First-principles data

compound & symmetry & system & measured & method & remark & result \\
\hline
CoFe$_2$NiPt$_3$Rh & No. 25 & 1 + 1 superlattice & - & rSCAN & - & magnetic moment 1.37 μB/atom \\
C$_4$HfNb$_2$Ta & No. 187 & 1 + 1 superlattice & - & DFT (LDA) & doubtful: it includes the strain energy of another functional's geometry & formation energy -0.48 eV/atom \\
HgPbSTe & No. 156 & - & - & PET-MAD-S 1.6 (machine-learned potential) & - & formation energy -0.24 eV/atom \\
trigonal As$_2$Mg$_3$ & - & - & a = 4.26, c = 6.738 Å (hexagonal high-temperature modification); As2Mg3 (phase not stated): density 3.148 g/cm³ (298 K, cubic) & DFT-PBEsol & - & density 3.520 g/cm³; mean distance to the nearest neighbour 2.665 Å; lattice constant a 4.261 Å; lattice constant c 6.683 Å; mean distance from As to its 7 nearest neighbours 2.753 Å \\
Mo$_2$TaTi$_2$V & No. 44 & 1 + 1 superlattice & - & DFT-PBEsol & - & mean distance from V to its 16 nearest neighbours 3.047 Å \\
BP & - & atomically thin sheet, two layers, turned 180°, B over a hollow & - & DFT (LDA) & - & ionization potential 4.81 eV \\
Be$_2$GeNbSiY & No. 164 & 2 + 2 superlattice & - & optB88-vdW & doubtful: it includes the strain energy of another functional's geometry & formation energy -0.49 eV/atom \\
stannite Cu$_2$MnS$_4$Sn & No. 121 & - & - & DFT-PBE & - & volume 20.7 Å³/atom \\
SrPtAl & P-6m2 & - & - & DFT-PBEsol & - & volume 24.2 Å³/atom \\
LiMg & No. 164 & 2 + 2 superlattice & - & LAK & - & calculated band gap 0.00 eV \\
S$_3$Se$_4$Sn$_4$Te & No. 156 & - & - & r2SCAN+D3(BJ) & - & volume 25.7 Å³/atom \\
WS2 & - & sheet & - & r2SCAN+rVV10 & - & ionization potential 5.89 eV \\
HfMoN$_4$Zr$_2$ & No. 8 & - & - & DFT-PBEsol & - & formation energy -1.32 eV/atom \\
ordered Zr$_{0.5}$Ti$_{0.5}$Ge & No. 38 & - & - & DFT (LDA) & - & volume 16.8 Å³/atom \\
ZrTiSiGe & Pm & 1 + 1 superlattice & - & DFT-PBE & - & calculated band gap 0.00 eV \\
SnPbSeTe & P4/mmm & - & - & DFT-PBEsol & - & volume 30.1 Å³/atom \\
ordered Si$_{0.5}$Ge$_{0.5}$O$_2$ & No. 216 & 1 + 1 superlattice & - & GW (G0W0 from PBE) & - & calculated band gap 7.84 eV \\
LaLu$_2$O$_6$Sc & No. 156 & 1 + 1 superlattice & - & MACE-MPA-0 (machine-learned potential) & - & volume 13.3 Å³/atom \\
HgMgSe2 & P63mc & - & - & MS2 & - & formation energy -0.76 eV/atom \\
Ni & - & - & volume 10.94 Å³/atom (diffraction) & DFT-PBEsol & - & volume 10.4 Å³/atom \\
Ag$_3$Au$_3$In$_2$ & No. 187 & - & - & DFT (LDA) & doubtful: it includes the strain energy of another functional's geometry & formation energy -0.11 eV/atom \\
CdCl$_6$Cs$_2$Pb & No. 225 & - & - & PET-OMAD-S (machine-learned potential) & - & formation energy -1.54 eV/atom \\
CMoNTi$_2$W & No. 25 & 2 + 2 superlattice & - & DFT-r2SCAN & - & mean distance from W to its 3 nearest neighbours 2.096 Å \\
Cs2IBr & Pmmm & 3 + 3 superlattice & - & PBE+D3(BJ) & - & calculated band gap 3.85 eV \\
GeS$_4$Sb$_2$ & - & atomically thin sheet, two layers, turned 180°, S over a deeper S & - & rev-vdW-DF2 & doubtful & work function 4.89 eV \\
Cd$_4$SSe$_2$Te & No. 156 & 1 + 1 superlattice & - & DFT-PBEsol & - & volume 28.8 Å³/atom \\
SeTeW & - & atomically thin sheet, two layers, parallel, Te over a hollow & - & DFT-r2SCAN & doubtful & electron affinity 4.47 eV \\
ScSbTe3 & - & sheet & - & PBE+D3(BJ) & - & formation energy -0.56 eV/atom \\
TaN & I41md & - & - & DFT (LDA) & - & electron effective mass 0.45 m_e \\
zinc-blende Si$_{0.5}$Ge$_{0.5}$ & - & 1 + 1 superlattice & Si0.5Ge0.5 (alloy, amorphous): optical gap 1.43 eV (film, hydrogenated a-Si,Ge:H, about 50 at.% Ge, magnetron sputtered, Tauc plot) & DFT (LDA) & - & calculated band gap 0.44 eV \\
Br$_3$Cl$_3$Cs$_2$Sn & No. 166 & 2 + 2 superlattice & - & PET-MAD-S 1.6 (machine-learned potential) & - & bulk modulus 11 GPa \\
Bi2SSe2 & - & sheet, two layers, parallel, Se over Se & - & PBE+D3(BJ) & - & calculated smallest direct gap 0.818 eV \\